compound & symmetry & system & observed & functional & remark & result \\
\hline
Zr-doped SnO₂ (P42/mnm, 6.25% of Sn sites substituted, 1.7×10²¹ cm⁻³) & - & periodically repeated neutral dopants, lattice constants fixed at the undoped r2SCAN values, no SOC & - & TASK on r2SCAN geometries & not checked against measurements & center of the conduction-band Zr d level relative to the valence band edge 5.94 eV; lower edge of the Zr d level in the conduction band relative to the VBM 5.00 eV; upper limit of the conduction-band Zr d level above the valence band maximum (VBM) 6.86 eV; Zr d-level occupancy (level in the CB) 0.0 %; Zr contribution to the Zr d-derived level in the conduction band 60 % \\
GaClF₂···AlCl₂F product complex formed by gas-phase ligand exchange between GaF₃ and AlCl₃ & - & singlet state & - & ωB97M-V//ωB97X-D3(BJ) & not checked against measurements & 298 K enthalpy referenced to the isolated reactants -240.6 kJ/mol \\
3C-SiC & F-43m & Pd on C's site, charge +2, no free-carrier scattering & - & HSE06 (partly with r2SCAN force constants) + T-matrix and Boltzmann transport & the same calculation in r2SCAN missed its lab check on dopants that give free carriers; the defect's scattering is probably a little low; may not be converged in the phonon mesh; from a small supercell, whose images affect the defect strongly & κph (T = 300 K, n_def = 1 × 10¹⁷ cm⁻³) 538 W m-1 K-1; phononic thermal conductivity at 300 K with 1 × 10¹⁸ defects per cubic centimeter 523 W m-1 K-1; κ_lat(300 K) at a defect concentration of 1×10¹⁹ cm⁻³ 435 W m-1 K-1; lattice thermal conductivity κL (300 K, 1e20 defects/cm³) 201 W m-1 K-1 \\
t-ZrO₂:Ca (P42/nmc) with 3.12% Ca on the cation sublattice and 1.56% charge-compensating V_O on the O sublattice & - & in-plane cell vectors of the polar phase's (001) plane scaled by -2% biaxial strain, own orientation of lowest energy, one special quasi-random Zr₃₁CaO₆₃ cell & - & HSE06 on r2SCAN+rVV10 geometries & the same calculation in r2SCAN+rVV10 missed its lab check & energy relative to the polar orthorhombic Pca2_1 film 11.1 meV per formula unit \\
bare anatase TiO2(101) & - & ordered monolayer of the carboxylic acid C19H38O2 (R-COOH → RCOO* + H*, R = octadecyl, H* on a surface anion), 2.58 molecules per nm², 1 per cell & - & rev-vdW-DF2 & this kind of calculation missed its lab check; such tilts were far too large & chain tilt with respect to the substrate normal 63 ° \\
amorphous Al₂O₃ surface with an OH density of 7.2 nm⁻² & - & reaction [C4H10N]* + MoO2Cl2 → Cl* + [C4H10N]MoO2Cl* at a full inhibitor layer of butylamine (bound by BuNH2 + OH* → C4H10N* + H2O; 3.6 per nm²), less one molecule per cell,, simulation cell cross-section 1.11 nm² & - & r2SCAN+rVV10 & not checked against measurements; an unconfirmed saddle; one patch of a glass that a learned potential made; other bonds change too; the slab has a lower form & ΔETS (vs. separated reactants) 0.01 eV; activation barrier from the adsorbed state 1.37 eV \\
OH-terminated α-cristobalite SiO₂(101) bearing 4.9 single Si–OH groups per square nanometer & - & O atom (in C3H7Cl3MoO; bonded to C and Mo) of the adsorbed product of the step O-MoCl4* + iPrOH → O-MoCl3(OiPr)* + HCl (earlier: MoCl5 binds at O-H and loses Cl as HCl), surface coverage 0.61 nm⁻² & - & r2SCAN+rVV10 & the product may have lower forms & interatomic distance between bonded O and C atoms 1.43 angstrom; interatomic distance between bonded O and Mo atoms 1.80 angstrom; vertical offset Δz from the highest non-H atom of the pre-adsorption surface 2.4 angstrom \\
clean CoSi₂(111) surface with Si–Co–Si trilayer termination & - & C atom (bonded to H and 2 C, and to Co of the surface; one of 2 alike) of intact adsorbed CpH, surface coverage 0.91 nm⁻² & - & r2SCAN on r2SCAN+rVV10 geometries & - & atoms-in-molecules (AIM) charge on C in the ground state -0.18 e; Bader charge on C in the core-hole state, including the charge of the hole -1.23 e; core-hole-induced increase in the adsorbate's Bader electron count (overestimates CT) 0.79 \\
CH₃C(CH₂)N* + O* → CH₃C(CH)N* + OH* step on the (110) surface of Mo & - & - & - & rev-vdW-DF2 & - & transition-state C–H bond length for the bond being broken 1.51 angstrom; dTS(H-O), forming bond 1.19 angstrom; ν‡ (magnitude of the imaginary frequency, fixed slab) 1270 cm^-1; Bader charge on the adsorbate in the transition state (net) -2.05 e; E_ZPE(TS) − E_ZPE(IS) -0.11 eV \\
SiH₃SiH₂SiH₂ adsorbed on tetragonal MoSi₂(110) with mixed Mo/Si termination & - & - & - & rev-vdW-DF2 & a bond is so stretched that an adsorbate may be little more than its pieces & nearest-neighbour distance from adsorbate Si to surface Si 2.41 angstrom; shortest Si–Mo bond length between adsorbate and surface 2.51 angstrom; shortest H–Mo bond length between adsorbate and surface 1.77 angstrom; maximum Si–H bond distance in the adsorbate 1.76 angstrom; r_max(Si–Si), adsorbate-internal bonds 2.68 angstrom \\
amorphous mixed oxide of indium, gallium and zinc in the atomic proportions 2:1:2 & - & O atom (bonded to 1 In and 3 Zn; 3.50 Å from the defect) at an O vacancy holding two H (charge 0; as two H on metals; the missing O was bonded to 2 In and 2 Zn; nearest metals In at 2.2 Å, In at 2.2 Å, Zn at 2.6 Å, Zn at 3.1 Å and In at 3.7 Å) & - & r2SCAN & such values missed their lab check; a learned potential made the glass & oxygen-17 quadrupolar coupling C_Q 2.39 MHz; quadrupolar asymmetry 0.80 \\
OH-terminated amorphous HfO₂ (6.7 OH nm⁻²) & - & C atom (bonded to 2 H, C and S) of intact adsorbed BuSH, surface coverage 0.84 nm⁻² & - & PBEsol ΔSCF on r2SCAN+rVV10 geometries & its lab check passed, but had no case like this; one small patch, and a learned potential made the glass & C 1s core ionization energy (relative to the vacuum level of the surface with no adsorbate, calibrated using one experimental peak) 290.14 eV \\
diamond cubic silicon & Fd3̄m & interstitial sodium, most stable geometry for each charge state & - & HSE06 & - & diagonal component of the isotropic elastic dipole tensor, P11 = P22 = P33 (charge state +1, EF at VBM, positive for lattice expansion) 8.9 eV \\
splitting of surface-bound C₂H₂ into 2 surface-bound CH fragments on silicon-terminated TaSi₂(101̄2) & - & - & - & rev-vdW-DF2 & not checked against measurements & reaction energy for separately adsorbed reactants and products -0.44 eV \\
zinc-blende boron nitride & - & substitutional magnesium on the boron site, q = -1 & - & r2SCAN & - & mean QTAIM charge q(N) of 4 atoms 1.8 Å from the centre of the defect -2.24 e; mean QTAIM charge q(B) of 12 atoms 2.6 Å from the centre of the defect 2.20 e \\
reaction Ir(C2H4)2Cp(g) + 25/4 O2(g) → Ir(s) + 2 C2H4(g) + 5 CO2(g) + 5/2 H2O(g) & - & - & - & rev-vdW-DF2 & this method missed its lab check, putting depositions too far uphill & electronic reaction energy ΔEr -26.48 eV; Gibbs free energy of reaction at 200 °C and 1 bar partial pressure of each gas -27.88 eV; Gibbs free energy of reaction at 300 °C and 1 bar partial pressure of each gas -28.19 eV; Gibbs free energy of reaction at 400 °C and 1 bar partial pressure of each gas -28.50 eV \\
LaPd & Cmcm & - & a = 3.947, b = 11.036, c = 4.663 Å (Guinier powder diffraction, on the paper's own axes) & r2SCAN & - & a 3.9721 angstrom; b-axis length 11.115 angstrom; lattice parameter c 4.6434 angstrom \\
H_i in a-In-Ga-Zn-O (In:Ga:Zn = 1:4:1) & - & 174-atom supercell, sample 7 & - & HSE06 (relaxed in HSE06) + transition-state theory with r2SCAN prefactors & a learned potential made the glass; the activation energy is too high, to judge by measurements & Ea(D) of the defect (q = +1, 100–400 °C) 1.23 eV; log10 of the diffusion pre-exponential factor D0 in cm²/s, charge state +1, 100 to 400 °C -2.2 \\
Pt(CH3)Cp adsorbed on Si-terminated PtSi(011) (axes b < a < c) & - & - & - & RPBE//rev-vdW-DF2 & the same calculation in rev-vdW-DF2 missed its lab check; the surface itself rearranges & reaction energy of formation from solid platinum, gaseous CH₄ and gaseous H₂ 7.35 eV \\
the gas-phase dissociation CuCp(C2Me2) → Cu(C2Me2) + Cp & - & C2Me2: 2-butyne & - & PBE0-D3(BJ)//ωB97X-D3(BJ) & not checked against measurements & ΔE_diss(0 K) 3.46 eV \\
amorphous InGaZnO₄ & - & Ga atom (bonded to 4 O and 1 H; to 4 O without the defect; 1.95 Å from the defect) at interstitial H (charge -1; as H on metal; nearest metals In at 1.9 Å, Ga at 2.0 Å, Zn at 2.6 Å, Ga at 3.1 Å and Zn at 3.4 Å) & - & r2SCAN & not checked against measurements; a learned potential made the glass; usually not the lowest form at this charge; without the cell's charged background, about 0.2 eV higher per unit of positive charge; with the core hole its sign may differ & initial-state Ga 1s core-level shift (CLS) from the mean Ga binding energy in the defect-free film -0.35 eV; initial-state Ga 1s core-level binding energy shift relative to the same atom in the defect-free structure 0.12 eV \\
free-standing (1̄11) slab of monoclinic (P21/c) ZrO₂ with 5 cation layers & - & after replacement of 4 O with 4 NH per 44 Å² on each of the two surfaces & - & r2SCAN+rVV10 & not checked against measurements & mean bond length of surface nitrogen with 4 cation neighbours 2.14 angstrom; ⟨q_Bader⟩ of surface N_4c -1.69 e; average bond length of surface NH bridging 3 metal atoms 2.27 angstrom; Bader group charge averaged over surface NH species with 3-fold cation coordination -1.25 e; average bond length of surface NH₂ bridging 2 metal atoms 2.33 angstrom; Bader group charge averaged over surface NH₂ species with 2-fold cation coordination -0.65 e \\
a-Al₂O₃/a-InGaZnO₄ stack & - & Al atom (bonded to 5 O at 1.75 to 2.18 Å; 0.1 Å into the amorphous InGaZnO4 from the interface) in a stack & - & r2SCAN ΔSCF on HSE06 geometries & atoms' shifts narrowly missed their lab check; one small model of the interface; the frozen core made Al's shifts 12% off in test molecules; the band offset between the layers probably has the wrong sign & Al 2p core-level shift with respect to the mean binding energy in the a-Al₂O₃ interior -0.97 eV \\
cyclo[CCCHCHCH]* → cyclo[CCCCHCH]* + H* on the Sc/Si-terminated ScSi(010) surface (axes c < a < b) & - & - & - & optB88-vdW//rev-vdW-DF2 & the same calculation in rev-vdW-DF2 missed its lab check; the barrier may be too low, as DFT didn't follow the whole path & Ea from the adsorbed reactant 1.38 eV \\
Bi atom dissolved interstitially in amorphous Al₂O₃ & - & net charge +1, mean of per-cell minimum-energy sites & - & r2SCAN & this method missed its lab check; a learned potential made the glass & shortest interatomic distance from Bi 2.24 angstrom \\
CHCHCH on Ni-terminated δ-Ni₂Si(100), indexed with b < a < c & - & - & - & optB88-vdW//rev-vdW-DF2 & the same calculation in rev-vdW-DF2 missed its lab check & ΔE_form (ref. CH₄(g) and H₂(g)) 3.22 eV \\
Ca–Zr pair (neutral atoms, isolated) & - & lowest state found, impact parameter b = 0, vs. Ecm & - & scalar-relativistic PBE0 & not checked against measurements & minimum internuclear distance at a collision energy of 1000 eV 0.564 angstrom; minimum internuclear distance at a collision energy of 3000 eV 0.3862 angstrom \\
gas-phase dissociation GaMe(tBu) → Ga(tBu) + CH3 & - & - & - & r2SCAN-D4//ωB97X-D3(BJ) & not checked against measurements & ΔE_diss(0 K) 1.50 eV \\
reaction SiH(OH)₂-SiH₃ + F⁻ (Si-Si cleavage, aqueous, Si cluster model) & - & 3 added explicit waters, c(etchant) = 1 mol/L, along the associative path & - & B3LYP-D4/C-PCM & this method missed its lab check & free energy rise between the two structures that determine the ωB97M-V barrier (25 °C) 65.6 kJ/mol \\
the reaction CH3CHO* → CH3CO* + H* on Rh(111) & - & - & - & harmonic transition-state theory on optB88-vdW//rev-vdW-DF2 & the same calculation in rev-vdW-DF2 missed its lab check on barriers; the saddle is mainly another motion than the bond's breaking & log₁₀ of the forward rate constant kf (s⁻¹) at 200 °C 11.4; log₁₀ of the forward rate constant kf (s⁻¹) at 300 °C 11.8; log₁₀ of the forward rate constant kf (s⁻¹) at 400 °C 12.1; log₁₀(k_−1/s⁻¹), reverse step, per site with θ = 1 for each reacting adsorbate, T = 300 °C 4.7; log10 of the reaction probability per gas-surface collision at 300 °C 0.0 \\
amorphous Si:H at 10 at.% H concentration (cell composition H₁₂Si₁₀₈) & - & reaction Si-H + HF → Si-F + H2 of one molecule with one Si-H bond, at one 1.49 Å bond picked as typical, with the attacked Si bonded to 2 H and 2 Si, and the leaving H to 1 Si & - & PBE0-D3(BJ) on r2SCAN+rVV10 geometries & not checked against measurements; a learned potential made the glass; some cells of the glass have a lower form & energy of the pre-reaction complex relative to the gas-phase molecule and the bare glass 0.34 eV \\
Ta₂Si (CuAl₂-type) (101) plane, Ta-terminated, no roughness or adsorbates & - & termination with the outermost layer 0.34 Å above the (Si) layer beneath it, primitive surface unit cell & - & r2SCAN + Boltzmann transport & this method missed its lab check on pure metals & diffusivity of surface scattering, 1 - p (0 if perfectly specular) 0.798; thickness-normalized surface resistivity contribution, Δρ·t per surface, thick film, current-direction average 25.90 μΩ cm nm; Δρ·d per surface, thick-film limit, I ∥ [010] 26.28 μΩ cm nm; Δρ·d per surface, thick-film limit, I ∥ [101̄] 25.52 μΩ cm nm; surface diffuseness 1 − p of the unrelaxed structure (0 = fully specular) 0.820; thickness-normalized surface resistivity contribution, Δρ·t per surface, thick film, hypothetical perfectly diffuse surface 32.45 μΩ cm nm \\